Compound & Symmetry & Method & Result & measured \\
\hline
GdBO3 & P-1 & DFT-r2SCAN & bulk modulus B_0 105 GPa & GdBO3 (monoclinic pseudo-vaterite, C2/c): bulk modulus = 170 GPa (nanostructure, 300 K, synchrotron powder XRD in diamond anvil cell) \\
CsLaCo2O6 & Fm-3m & DFT-r2SCAN & average volume per atom 11.8 Å^3/atom & - \\
BCsNa2O3 & #59 & DFT-PBE & ρ 2.68 g/cm³; energy above the lowest-energy combination of other phases 113 meV per atom; atomisation energy per atom 4.46 eV atom⁻¹ & - \\
AgSbS2 (silver antimony disulfide) & #15 & r2SCAN+rVV10 & ρ 5.35 g/cm³; atomisation energy per atom 3.28 eV atom⁻¹ & AgSbS2 (miargyrite, C2/c): density = 5.26 g/cm³ \\
half-Heusler NiPbTi & - & DFT-r2SCAN & magnetic moment per atom 0.00 μB/atom & - \\
Cu4NiGe2S7 & C2 & DFT-r2SCAN & ρ 4.49 g/cm³; energy above the lowest-energy combination of other phases 8 meV per atom; atomisation energy per atom 3.90 eV atom⁻¹; total DOS at the Fermi energy 0.05 per eV per atom & density = 4.44 g/cm³ (monoclinic, calculated from X-ray cell) \\
O4PoPt & #65 & r2SCAN+rVV10 & ΔE_f -0.81 eV atom⁻¹ & - \\
La3MnO3NTe & P4/nmm & DFT-r2SCAN & calculated electronic band gap 0.00 eV & - \\